Simulation summary

Compound, Space group, Case, Functional, Remark, Result, observed
tetragonal K2BeO2 (potassium beryllium oxide), I4/mmm, -, GW (G0W0@HSE06), -, calculated lowest direct band-gap energy E_dir 5.618 eV, -
V6GeSn, Pm-3, -, HSE06, -, calculated electronic band gap 0.00 eV, -
HfZrTi2S8, P3m1, -2% uniaxial strain along [11-20], revTPSS, -, calculated lowest direct band-gap energy E_dir 0.463 eV, -
orthorhombic intermetallic BaPd2Pt2Ag, Imm2, -, r2SCAN, -, formation enthalpy -0.36 eV per atom, -
orthorhombic intermetallic CaLaIn4, Imm2, -1% uniaxial strain along [100], PET-MAD-S 1.6 (machine-learned potential), -, E_strain 0.676 meV/atom; tension-positive uniaxial stress -0.796 GPa, -
rhombohedral CdS3Si, R-3, -, rVV10, -, mean atomic volume 19.7 Å³ per atom, -
orthorhombic Hf3MoC4 (hafnium molybdenum carbide), Pmmm, -, r2SCAN, -, ρ_calc 11.89 g/cc; average nearest-neighbour interatomic distance 2.263 Å; unit cell dimension a 3.222 Å; lattice constant b 4.555 Å; unit-cell parameter c 6.467 Å; average distance from the Mo site to its 6 nearest neighbors 2.260 Å, -
monoclinic ClInS, P21/m, -, r2SCAN+D3(BJ), -, mean atomic volume 26.1 Å³ per atom, -
cubic CdF6He2Hf, Fm-3m, -, PBEsol, doubtful, directionally averaged hole effective mass (harmonic mean) 0.968 m_0, -
orthorhombic GeLi2Te3, Imm2, -, mBJ, -, calculated electronic band gap 0.40 eV, -
alpha-lithium oxide, -, "+4.5% uniaxial strain along [001], other dimensions held", BLYP, -, wavenumber of the lowest-lying optical phonon at the Brillouin zone centre (negative if imaginary) 374.6 1/cm; average high-frequency dielectric constant 2.782; directionally averaged long-wavelength refractive index 1.668; double refraction (n_e − n_o) -0.001, "unstrained Li2O (Fm-3m): electronic permittivity = 2.68 (infrared reflectivity), refractive index = 1.64 (at 590 nm)"
β-gallium(II) sulfide, -, -, LDA, -, wavenumber of the lowest-lying optical phonon at the Brillouin zone centre (negative if imaginary) 25.40 1/cm, -
tetragonal BaAg2O2 (barium silver oxide), I41/amd, -, PBEsol, -, formation enthalpy -1.16 eV per atom, -
trigonal S3Se2TeZn6, P31m, -, PBEsol, -, mean atomic volume 21.6 Å³ per atom, -
tetragonal Cs2HgSnTe4 (cesium mercury tin telluride), I-42m, -, mBJ, -, m_e* 0.36 m_0, -
monoclinic Al3GaS4Se2, Cm, -, HSE06, -, ρ_calc 2.922 g/cc; average nearest-neighbour interatomic distance 2.293 Å; unit cell dimension a 12.53 Å; lattice constant b 6.870 Å; unit-cell parameter c 6.891 Å; angle β between the conventional lattice vectors a and c 123.1 deg, -